First-principles data

praseodymium oxide iodide (space group P4/nmm)
functional: DFT-HSE06
remark: 4f levels left out
theoretical least direct gap: 4.79 eV

Cd2CuInS4 (space group I-42m)
functional: DFT-HSE06
theoretical least direct gap: 1.50 eV

CH3PCl3 (space group Cm)
functional: r2SCAN+D4
theoretical least direct gap: 3.69 eV

MoO4Ta (space group P2/c)
functional: DFT-r2SCAN
theoretical least direct gap: 1.63 eV

O6PaRa2Y (space group Fm-3m)
functional: DFT-r2SCAN
theoretical least direct gap: 3.93 eV

KNiSbSr (space group Pnma)
functional: DFT-HSE06
theoretical least direct gap: 0.37 eV

Cs2S4Zn3 (space group P4_2/mcm)
functional: DFT-HSE06
theoretical least direct gap: 3.41 eV
density: 4.19 g/cm³
lab value: Cs2S4Zn3 (Cs2Mn3S4 type, Ibam): density = 4.22 g/cm³ (directly measured density)

Cl2CsISn (space group Cm)
functional: DFT-HSE06
theoretical least direct gap: 1.82 eV
density: 3.47 g/cm³
energy above competing phases: 16 meV/atom

Zr3ON2S2 (space group R-3m)
functional: DFT-HSE06
theoretical least direct gap: 2.79 eV

AlB3O6 (space group P63/mmc)
functional: DFT-PBE
theoretical least direct gap: 5.16 eV

F7Li4Y (space group F-43m)
functional: DFT-PBE
theoretical least direct gap: 7.34 eV

trisilicon tetranitride (space group Pbam)
functional: DFT-HSE06
theoretical least direct gap: 4.71 eV
lab value: Si3N4 (Fd-3m): band gap = 4.85 eV (powder, soft X-ray emission and absorption)